rock-salt zirconium(IV) carbide (space group Fm-3m) by PBEsol => electron-phonon coupling constant λ 0.172, electrons' mean free path at 300 K 22.18 nm
palladium (Pd) by PBEsol => electron-phonon coupling constant λ 0.343, electrons' mean free path at 300 K 7.582 nm
yttrium hexaboride (YB6) (space group Pm-3m), pressure: 7.5 GPa by PBEsol => electron-phonon coupling constant λ 0.944, electrons' mean free path at 300 K 4.203 nm [measured: YB6 (hexaboride, Pm-3m) at ambient pressure: electron–phonon coupling constant = 0.9 (single crystal, tunnelling, tunneling spectroscopy)]
Al (space group Fm-3m) by r²SCAN => electron-phonon coupling constant λ 0.373, electrons' mean free path at 300 K 27.23 nm [measured: electron–phonon coupling constant = 0.381 (fcc, tunnelling spectroscopy)]
TiAgAl2 (space group P-6m2) by PBEsol (remark: doubtful) => electron-phonon coupling constant λ 0.340
rock-salt TaC (space group Fm-3m), at 8 GPa by PBEsol => electron-phonon coupling constant λ 0.709, electrons' mean free path at 300 K 5.292 nm [measured: TaC (Fm-3m) at ambient pressure: electron–phonon coupling constant = 0.62]
Ca3SnN (space group Pm-3m) by PBEsol (remark: doubtful) => electron-phonon coupling constant λ 0.378
fcc elemental sodium by r²SCAN => electron-phonon coupling constant λ 0.149, electrons' mean free path at 300 K 50.76 nm [measured: Na (Im-3m): electron–phonon coupling constant = 0.16 (empirical, from tunnelling, Tc and specific heat)]
L12 zirconium trialuminide (space group Pm-3m) by PBEsol => electron-phonon coupling constant λ 0.374, electrons' mean free path at 300 K 10.67 nm
AlCoHfRh (space group P4mm), lattice parameters set to TiRhCoAl values by r²SCAN (remark: doubtful) => electron-phonon coupling constant λ 0.411
lutetium dihydride (LuH2) (space group Fm-3m), lattice parameters set to LaH2 values by r²SCAN (remark: doubtful) => electron-phonon coupling constant λ 1.975, electrons' mean free path at 300 K 1.158 nm
copper (Cu) by PBEsol => electron-phonon coupling constant λ 0.118, electrons' mean free path at 300 K 40.45 nm [measured: electron–phonon coupling constant = 0.08 (femtosecond pump-probe reflectivity)]
Ta (space group Im-3m) by r²SCAN (remark: doubtful) => electron-phonon coupling constant λ 1.023 [measured: electron–phonon coupling constant = 0.78 (inversion of superconducting tunnelling spectra)]
B2 HfRu (space group Pm-3m) by PBEsol (remark: doubtful) => electron-phonon coupling constant λ 0.115
Mo3Ta (space group Cmmm) by PBEsol => electron-phonon coupling constant λ 0.268, electrons' mean free path at 300 K 17.95 nm
AlB2-type titanium diboride, pressure: 4.5 GPa by PBEsol => electron-phonon coupling constant λ 0.112, electrons' mean free path at 300 K 43.62 nm